BiAs (space group R3m) was studied in vdW-DF-C09 (remark: without LO-TO splitting), where its highest-frequency Γ mode without LO–TO splitting equals 150 cm⁻¹.
tetragonal PdCo₂IrSi₈ (space group P4/mmm, #123) was studied in MACE-MPA-0 (machine-learned potential) (remark: without LO-TO splitting), where its highest-frequency Γ mode without LO–TO splitting equals 348 cm⁻¹.
Experiment gives CdS (F-43m) a highest zone-centre phonon of 246 cm⁻¹ (film, 4.1 nm, 100 K, in situ resonant Raman). wurtzite CdS (space group P63mc) was studied in DFT-PBE (remark: without LO-TO splitting), where its highest-frequency Γ mode without LO–TO splitting equals 280 cm⁻¹.
Cd2SSe (space group P4/mmm) (-0.8% uniaxial strain along [001]) was studied in PBEsol+D3 (remark: without LO-TO splitting), where its highest-frequency Γ mode without LO–TO splitting equals 230 cm⁻¹.
NaAgO (space group I4/mmm) (-2% uniaxial strain along [001]) was studied in DFT-PBE (remark: without LO-TO splitting), where its highest-frequency Γ mode without LO–TO splitting equals 479 cm⁻¹.
Within DFT-PBEsol, orthorhombic NbWO₄ (space group Cmmm, #65) (remark: without LO-TO splitting) is found to have a highest-frequency Γ mode without LO–TO splitting of 696 cm⁻¹.
rhombohedral MoHfLi₂O₆ (space group R3̄, #148) was studied in SevenNet-l3i5 (machine-learned potential) (remark: without LO-TO splitting), where its highest-frequency Γ mode without LO–TO splitting equals 838 cm⁻¹.
Within PET-MAD-S 1.6 (machine-learned potential), ZnLa2P2Te (space group P-6m2) (+1.5% biaxial strain in the (0001) plane) (remark: without LO-TO splitting) is found to have a highest-frequency Γ mode without LO–TO splitting of 416 cm⁻¹.
Within MACE-MPA-0 (machine-learned potential), orthorhombic NiFe₂Mn₃ (space group Pmm2, #25) (remark: without LO-TO splitting) is found to have a highest-frequency Γ mode without LO–TO splitting of 220 cm⁻¹.
orthorhombic SnSi₃C₄ (space group Amm2, #38) was studied in DFT-PBEsol (remark: without LO-TO splitting), where its highest-frequency Γ mode without LO–TO splitting equals 834 cm⁻¹.
Within PBE+D3(BJ), a 2D form of tin disulfide (remark: without LO-TO splitting) is found to have a highest-frequency Γ mode without LO–TO splitting of 360 cm⁻¹.
Experiment gives unstrained MgF2 (rutile, P42/mnm) a highest zone-centre phonon of 511.2 cm⁻¹ (single crystal, 300 K, Raman spectroscopy). fluorite MgF2 (space group Fm-3m) (-2% uniaxial strain along [110]) was studied in PET-OMAD-S (machine-learned potential) (remark: without LO-TO splitting), where its highest-frequency Γ mode without LO–TO splitting equals 397 cm⁻¹.